- A15 AlV₃: DFT-r2SCAN cell volume per atom 13.7 Å³/atom
- Ba2SrO3 in Immm: PBEsol+D3(BJ) cell volume per atom 19.0 Å³/atom
- ordered In₀.₂₅Ga₀.₅Al₀.₂₅P in P4̄m2, tetragonal, (001) biaxial strain, ε = +1%: r2SCAN+D3(BJ) cell volume per atom 21.5 Å³/atom
- Ba₂FN₂ in C2/c, monoclinic: PET-MAD-S 1.6 (machine-learned potential) cell volume per atom 21.4 Å³/atom
- GeLi₂PbS₃Se in Cm, monoclinic: PET-MAD-S 1.6 (machine-learned potential) cell volume per atom 21.8 Å³/atom
- Cu₂MgSe₂SiTe₂ in Fmm2, orthorhombic: DFT-PBEsol cell volume per atom 24.2 Å³/atom
- AgCu₃Ga₂ in P3m1, trigonal: DFT-PBEsol cell volume per atom 13.7 Å³/atom
- AlBiO₆Zn₂ in R3, rhombohedral, (112̄0) biaxial strain, ε = -1%: DFT-PBEsol cell volume per atom 10.7 Å³/atom
- CaPtAsN in P4/nmm: r2SCAN+SOC cell volume per atom 17.0 Å³/atom
- NbSnTi₂ in Cmcm, orthorhombic: DFT-HSE06 cell volume per atom 17.8 Å³/atom
- ordered Sn₀.₅Si₀.₅O₂ in I4̄, tetragonal: rigid-ion Morse (force field) (remark: doubtful) cell volume per atom 22.5 Å³/atom
- IrAl in Pm: MACE-MPA-0 (machine-learned potential) cell volume per atom 14.4 Å³/atom
- ordered Mg₀.₇₅Cd₀.₂₅O in Pmmm, orthorhombic, +1.5% [100] uniaxial strain: vdW-DF3-opt1 cell volume per atom 10.5 Å³/atom
- LaZr₃ in Cmmm, orthorhombic: MACE-MPA-0 (machine-learned potential) cell volume per atom 25.5 Å³/atom
- SrLa2Ga3 in P4/mmm: DFT-r2SCAN cell volume per atom 27.7 Å³/atom
- AsB₄P₂Sb in P4̄m2, tetragonal, -3% [001] uniaxial strain: DFT-PBEsol cell volume per atom 13.3 Å³/atom
- NiLi3 in P4/mmm: DFT-r2SCAN cell volume per atom 14.6 Å³/atom
- La₄O₄Se₃ in Amm2, orthorhombic: DFT-HSE06 cell volume per atom 21.0 Å³/atom [lab value: volume 21.02 Å³/atom (298 K, diffraction)]
- ordered In₀.₅Ga₀.₅Se₀.₅Te₀.₅ in P3m1, trigonal, (0001) biaxial strain, ε = -1.5%: HSE06+D3 cell volume per atom 29.9 Å³/atom
- Ag₂GeMgTe₄ in I4̄, tetragonal: DFT (LDA) cell volume per atom 30.3 Å³/atom
- Nb10CoRh in C2/m, -3% biaxial strain in the (100) plane: PET-OMat-S (machine-learned potential) cell volume per atom 16.9 Å³/atom
- Co₃FeMnSc in R3m, rhombohedral: MACE-MPA-0 (machine-learned potential) cell volume per atom 13.3 Å³/atom
- VPt in P4/mmm, +1% biaxial strain in the (001) plane: PET-OMat-S (machine-learned potential) cell volume per atom 14.4 Å³/atom [lab value: unstrained VPt (P4/mmm): volume 14.08 Å³/atom (diffraction)]
- Al₂InNP₂ in Cm, monoclinic: DFT-r2SCAN cell volume per atom 18.0 Å³/atom
- AgO₃V in R3̄, rhombohedral: DFT (LDA) cell volume per atom 11.2 Å³/atom [lab value: AgO3V (C2/c): volume 14.08 Å³/atom (diffraction)]
- CaLiBi in I4/mmm: DFT-PBEsol cell volume per atom 26.9 Å³/atom
- AlPt in P4/mmm, tetragonal: DFT-HSE06 cell volume per atom 14.4 Å³/atom
- ordered Cs₀.₅Rb₀.₅MgAs in P4mm, tetragonal: DFT (LDA) cell volume per atom 28.1 Å³/atom
- ordered CdSn₀.₅Ge₀.₅P₂ in I4̄, tetragonal: PET-MAD-S 1.6 (machine-learned potential) cell volume per atom 24.0 Å³/atom
- LiS₃Ta in R3c, rhombohedral: DFT-r2SCAN cell volume per atom 19.2 Å³/atom
- CMoNbSn in P3̄m1, trigonal: DFT-r2SCAN cell volume per atom 15.3 Å³/atom
- epsilon-Au₃In, (001) biaxial strain, ε = +1.5%: HSE12s cell volume per atom 18.6 Å³/atom [lab value: unstrained Au3In (Pmmn): volume 17.98 Å³/atom (diffraction)]